Calculated properties

We ran PET-OMAD-S (machine-learned potential) on TaNbAu8 (Cmmm) and found that its volume is 17 Å³/atom.
We ran DFT-PBEsol on NiAs-type titanium(II) sulfide (-2.4% biaxial strain in the (10-10) plane) and found that its volume is 14 Å³/atom. In the lab, unstrained TiS (P63/mmc) shows a volume of 15.18 Å³/atom (diffraction).
We ran DFT-r2SCAN on Cu3Au-type MnPt3 and found that its volume is 15 Å³/atom. Experiment gives it a volume of 14.80 Å³/atom (diffraction).
We ran DFT-HSE06 on SrPb3S4 (R-3m) (-0.5% uniaxial strain along [1-100]) and found that its volume is 27 Å³/atom.
We ran optB88-vdW on MgZn2Sc2O6 (R3m) and found that its volume is 12 Å³/atom.
When Pt2Ag3Au3 (Fmmm) is calculated with DFT-PBEsol, the volume is 16 Å³/atom.
When AgCuIn2Te4 (I-42m) is calculated with PET-OMat-S (machine-learned potential), the volume is 33 Å³/atom.
We ran r2SCAN+rVV10 on Y2IrSi2 (P4/mbm) and found that its volume is 19 Å³/atom.
We ran DFT-r2SCAN on YSc2Rh3 (P4/mmm) and found that its volume is 18 Å³/atom.
We ran DFT (LDA) on MgAg2SnS4 (P-42m) and found that its volume is 23 Å³/atom.
We ran DFT-HSE06 on CuIn (P63/mmc) and found that its volume is 19 Å³/atom.
We ran r2SCAN+D3(BJ) on NaCl-type magnesium selenide (+3.6% uniaxial strain along [001]) and found that its volume is 20 Å³/atom.